{"formula": "Hf3Zr2VN6", "sg": "P3m1, trigonal", "xc": "HISS", "calculated band-gap energy [eV]": 0.00}
{"formula": "AgCd2AlSe4", "sg": "Cm", "xc": "GLLB-SC", "calculated band-gap energy [eV]": 1.27}
{"formula": "In3GeBi", "sg": "P21/m, monoclinic", "case": "cell parameters taken from In3SnBi", "xc": "LDA", "calculated band-gap energy [eV]": 0.00}
{"formula": "BaSrY2O5", "sg": "P-1", "case": "+1.5% biaxial strain in the (001) plane, other dimensions held", "xc": "optPBE-vdW", "calculated band-gap energy [eV]": 3.19}
{"formula": "Sr2CoAl2O6", "sg": "C2/m", "xc": "HSE06", "calculated band-gap energy [eV]": 3.07}
{"formula": "Ag2BiPO6", "sg": "C2/m, monoclinic", "xc": "HSE06", "calculated band-gap energy [eV]": 1.67}
{"formula": "GeO2", "sg": "P6322, hexagonal", "xc": "HSE06", "calculated band-gap energy [eV]": 5.26, "expt.": "GeO2 (rutile, P42/mnm): band gap 4.6 eV (single crystal, spectroscopic ellipsometry)"}
{"formula": "Sc3IrO6", "sg": "R-3, rhombohedral", "xc": "r²SCAN", "calculated band-gap energy [eV]": 2.46}
{"formula": "In2Al5As4P3", "sg": "R3m, rhombohedral", "xc": "MS1", "calculated band-gap energy [eV]": 1.12}
{"formula": "PdO2F2", "sg": "P-1, triclinic", "case": "under 1 GPa pressure", "xc": "GW (G0W0@r²SCAN)", "calculated band-gap energy [eV]": 2.60}
{"formula": "V2Ag5", "sg": "I4/mmm, tetragonal", "xc": "AM05", "calculated band-gap energy [eV]": 0.00}
{"formula": "BaPdS3", "sg": "P63/mmc, hexagonal", "xc": "HSE06", "calculated band-gap energy [eV]": 0.91}
{"formula": "C4H9NO4S", "sg": "Pc, monoclinic", "xc": "rVV10", "calculated band-gap energy [eV]": 3.79}
{"formula": "CoCu5", "sg": "C2/m", "xc": "r²SCAN+SOC", "calculated band-gap energy [eV]": 0.00}
{"formula": "CaY2Au2AgIn3", "sg": "Ima2", "xc": "BEEF-vdW", "calculated band-gap energy [eV]": 0.00}
{"formula": "C7H9N", "sg": "C2/c", "case": "at 6 GPa", "xc": "HSE06+D3", "calculated band-gap energy [eV]": 4.16}